We ran LDA on 18H-silicon carbide and found that its cell volume per atom is 10.1 A^3/atom. In experiments on SiC (R3m), the volume is 10.33 Å³/atom (diffraction).
We ran PBEsol on T2-Mo5B2Si (external pressure of 5 GPa) and found that its cell volume per atom is 12.2 A^3/atom. Experimentally, Mo5B2Si (I4/mcm) at ambient pressure has a volume of 12.47 Å³/atom (diffraction).
When Ti2InCN2 [Cm] (ε_[100] = +2%, uniaxial) is calculated with PBE, the cell volume per atom is 11.2 A^3/atom.
When BaSrTi2O6 [P4/mmm] (-1% uniaxial strain along [110]) is calculated with MACE-MPA-0 (machine-learned potential), the cell volume per atom is 12.6 A^3/atom.
When LuNiP [F-43m] is calculated with PBEsol, the cell volume per atom is 16.2 A^3/atom.
We ran PBEsol+U on CsCl-type LiAg [Pm-3m] and found that its cell volume per atom is 14.9 A^3/atom. When LiAg (Pm-3m) is measured, the volume is 15.90 Å³/atom (diffraction).
When NbAl2 [Fm-3m] is calculated with revPBE, the cell volume per atom is 20.7 A^3/atom.
We ran PBEsol on ordered Hf0.5Zr0.5O2 [I-4m2] and found that its cell volume per atom is 14.1 A^3/atom.
We ran WC on NaCl-type rubidium bromide and found that its cell volume per atom is 40.8 A^3/atom. Experimentally, RbBr (Fm-3m) has a volume of 40.65 Å³/atom (diffraction).
We ran LDA on ZnZrO2Se [P4/mmm] and found that its cell volume per atom is 17.4 A^3/atom.
When CuAu-ordered Ga2PAs [P-4m2] is calculated with r2SCAN, the cell volume per atom is 21.5 A^3/atom.
We ran r2SCAN on NbIr [Pmma] and found that its cell volume per atom is 16.0 A^3/atom. When NbIr (P4/mmm) is measured, the volume is 15.65 Å³/atom (diffraction).
When Au3NbSe3S [R3m] is calculated with PBE, the cell volume per atom is 28.1 A^3/atom.
We ran PET-MAD-S 1.6 (machine-learned potential) on GeSiO4 [Cc] (-2.4% biaxial strain in the (001) plane) and found that its cell volume per atom is 14.8 A^3/atom.
When Sc5AlN6 [C2/m] (-2% biaxial strain in the (001) plane) is calculated with SevenNet-l3i5 (machine-learned potential), the cell volume per atom is 10.8 A^3/atom.
When glaserite-type K1.5Na0.5CrO4 (ε_[0001] = +3%, uniaxial) is calculated with r2SCAN, the cell volume per atom is 16.0 A^3/atom. Measurements on unstrained K1.5Na0.5CrO4 (P-3m1) find a volume of 15.97 Å³/atom (diffraction).
We ran PBEsol on LaPb2TaO6 [R3] (ordered, space group R3, 64% unlike pairs) and found that its cell volume per atom is 15.6 A^3/atom.
When ZrMoN2 [P-3m1] is calculated with MACE-MPA-0 (machine-learned potential), the cell volume per atom is 11.4 A^3/atom.
When Pb2CGe [P3m1] is calculated with PET-OMat-S (machine-learned potential), the cell volume per atom is 23.3 A^3/atom.
When PtFe [Pm-3m] is calculated with PET-OMat-S (machine-learned potential) (remark: not the ground state), the cell volume per atom is 14.2 A^3/atom. In the lab, PtFe (P4/mmm) shows a volume of 13.70 Å³/atom (diffraction).
When ordered Cd0.5Zn0.5Te [P3m1] is calculated with PET-MAD-S 1.6 (machine-learned potential), the cell volume per atom is 31.8 A^3/atom.
We ran PET-OMat-S (machine-learned potential) on Chevrel phase Mo6CaS8 and found that its cell volume per atom is 18.7 A^3/atom.
When Bi2RuFeO6 [R3] (-1% biaxial strain in the (0001) plane) is calculated with PBEsol, the cell volume per atom is 12.1 A^3/atom.
We ran PBEsol on ordered Sc0.25Ga0.25Al0.5N [P3m1] (ordered, space group P3m1, 40% unlike pairs) and found that its cell volume per atom is 11.6 A^3/atom.
When Mg2Ti3FeC [Fd-3m] is calculated with PBE, the cell volume per atom is 14.8 A^3/atom.
We ran PBE on Ga3Al2InN3P3 [P31m] (biaxially strained by -1.5% in the (11-20) plane) and found that its cell volume per atom is 16.0 A^3/atom.
When MgCu3O4 [P3m1] is calculated with LDA, the cell volume per atom is 10.9 A^3/atom.
When TiTa2NbC4 [R3m] (biaxially strained by +1% in the (0001) plane) is calculated with PET-MAD-S 1.6 (machine-learned potential), the cell volume per atom is 11.0 A^3/atom.
When B2 MnRh (biaxially strained by +2% in the (001) plane) is calculated with PBEsol, the cell volume per atom is 13.6 A^3/atom. Measurements on unstrained MnRh (Pm-3m) find a volume of 14.20 Å³/atom (diffraction).
We ran CHGNet 0.3.0 (machine-learned potential) on ordered In0.5Ga0.25Al0.25P [Cm] (biaxially strained by -3% in the (001) plane) and found that its cell volume per atom is 22.7 A^3/atom.
When wurtzite cadmium selenide (biaxially strained by +0.8% in the (11-20) plane) is calculated with PBEsol, the cell volume per atom is 28.5 A^3/atom. In experiments on unstrained CdSe (P63mc), the volume is 28.05 Å³/atom (diffraction).
We ran PBEsol on B2 CuZr (ε_[110] = -1%, uniaxial) and found that its cell volume per atom is 16.8 A^3/atom.